First-principles data

Task: estimate the r²SCAN result for TaW3Se6Te2 (P-6m2).
Answer: computed bandgap energy 0.00 eV

Q: What does SevenNet-0 (machine-learned potential) give for VFeIr2 (Pmmm, orthorhombic)?
A: The atomic volume is 13.6 Å3/atom.

Q: What does HSE give for InAl3BN5 (Cm)?
A: The computed lowest direct band-gap energy E_dir is 3.498 eV and the directionally averaged hole effective mass (harmonic mean) is 0.930 m₀.

Task: estimate the rVV10 result for C4H9NS3 (P212121, orthorhombic).
Answer: directionally averaged hole effective mass (harmonic mean) 1.669 m₀

Q: What does GGA-PBEsol give for Nb2W4C3N3 (P3m1) (remark: without LO-TO splitting)?
A: The highest phonon wavenumber at q = 0 (without LO–TO splitting) is 729 cm-1.

Q: What does rev-vdW-DF2 give for CO2 (P42/mnm, tetragonal)?
A: The effective mass of electrons is 0.75 m₀.

Q: What does GGA-PBEsol give for Mg2ZnBN3 (P63/mmc, hexagonal)?
A: The computed lowest direct band-gap energy E_dir is 0.878 eV.

Q: What does SevenNet-0+D3(BJ) (machine-learned potential) give for NaHfPO5 (C2/c) (remark: without LO-TO splitting)?
A: The highest phonon wavenumber at q = 0 (without LO–TO splitting) is 1051 cm-1.

Q: What does vdW-DF-cx give for SrRh2SiGe (I4mm, tetragonal)?
A: The density of states within about 0.2 eV of the Fermi energy is 0.309 states/eV per atom.

Task: estimate the PET-MAD-S 1.6 (machine-learned potential) result for ordered Ge1.5Si1.5C (Pm, monoclinic) (under biaxial strain of +0.5% in the (001) plane).
Answer: ΔE vs. the undeformed cell 0.606 meV atom⁻¹ and mean biaxial stress (tension positive) 1.196 GPa

Q: What does PBEsol+DMFT give for Co4PdMn (Cm, monoclinic)?
A: The largest long-lived d-shell local moment in the paramagnetic state is 2.107 μ_B, the largest equal-time local magnetic moment of any d shell is 2.816 μ_B and the quasi-particle mass in units of the bare band mass is 2.514.

Q: What does GGA-PBEsol give for MoCr3Al2C2 (P3m1, trigonal) (remark: without LO-TO splitting)?
A: The highest phonon wavenumber at q = 0 (without LO–TO splitting) is 698 cm-1.

Task: estimate the r²SCAN result for PdFe5B2 (Immm, orthorhombic) (spin polarization neglected).
Answer: atomic volume 9.8 Å3/atom

Q: What does OFR2 give for RuSe2 (P42/mnm, tetragonal) (remark: doubtful: the average over energy may be far from the value at the Fermi level itself, and can even change the other way)?
A: The density of states within about 0.2 eV of the Fermi energy is 0.494 states/eV per atom.

Task: estimate the LDA result for Fe2AlB2 MAB phase (parallel spins) (remark: doubtful).
Answer: atomic volume 8.6 Å3/atom
When Fe2AlB2 (Cmmm) is measured, the volume is 9.28 Å³/atom (diffraction).

Q: What does HSE give for V2Re2S3Te5 (P3m1) (remark: doubtful)?
A: The net magnetization is 0.29 Bohr magnetons per atom.

Q: What does GGA-PBEsol give for ordered Sr0.5Ca0.5Y2O4 (Amm2, orthorhombic) (under biaxial strain of -2.4% in the (001) plane)?
A: The atomic volume is 13.8 Å3/atom.

Task: estimate the r²SCAN result for Ru3Co3Ni (I4mm, tetragonal) (under biaxial strain of -4.5% in the (001) plane) (remark: doubtful).
Answer: ΔE vs. the undeformed cell 42.94 meV atom⁻¹ and mean biaxial stress (tension positive) -14.50 GPa

Q: What does GGA-PBEsol give for B3Al4As6Sb (Imm2, orthorhombic)?
A: The atomic volume is 19.4 Å3/atom.

Q: What does PET-OMat-S (machine-learned potential) give for Co6InSb (P4/mmm, tetragonal) (remark: without LO-TO splitting)?
A: The highest phonon wavenumber at q = 0 (without LO–TO splitting) is 241 cm-1.

Task: estimate the MACE-MPA-0 (machine-learned potential) result for Fe5Pt2PdNi2 (P4/mmm).
Answer: lowest zone-center optical phonon frequency (negative if imaginary) 53.54 cm-1

Q: What does r²SCAN give for NaZnBi (P4/nmm)?
A: The computed bandgap energy is 0.00 eV.

Task: estimate the SCAN+rVV10 result for MgSiO3 post-perovskite (under biaxial strain of -3% in the (001) plane).
Answer: median photon energy of the optical transitions 15.03 eV

Q: What does HSE06@PBE give for Ga8Se5S3 (P3m1)?
A: The computed lowest direct band-gap energy E_dir is 1.984 eV.